Compound; Symmetry; Case; Theory; Result; measured
Pt4Ni4Ge3Si5; Pm; -; GGA-PBEsol; average volume per atom 14 Å³ per atom; -
PdPt2; P-3m1; -; EAM (force field); average volume per atom 15 Å³ per atom; -
cubic strontium titanium oxide; Pm-3m; +1.5% uniaxial strain along [111]; DFT-LDA; "E(ε) − E(0) 2.349 meV/atom; σ_uniaxial (tensile > 0) 4.369 GPa"; -
Mg2Si (dimagnesium silicide); Fm-3m; -; WC; average volume per atom 21 Å³ per atom; volume = 21.34 Å³/atom (diffraction)